C10H7F2N3O (P-1): theory against experiment

### Volume
| source | value | notes |
|---|---|---|
| expt. | 10.66 Å³/atom | 294 K, diffraction |
| r²SCAN+rVV10 | 9.749 Å³/atom | calculated |
| rVV10 | 9.914 Å³/atom | calculated |
| r²SCAN+D3(BJ) | 9.914 Å³/atom | calculated |
| SevenNet-0+D3(BJ) (machine-learned potential) | 10.24 Å³/atom | calculated |
| HSE06+D3 | 10.17 Å³/atom | calculated |